Calculated properties

At the DFT (PBEsol) level, PtAl2 in P-3m1 shows a heat of formation of -0.56 eV per atom. Experiment gives PtAl2 (Fm-3m) a formation enthalpy of -252 kJ/mol (quoted from the de Boer and Pretorius compilations).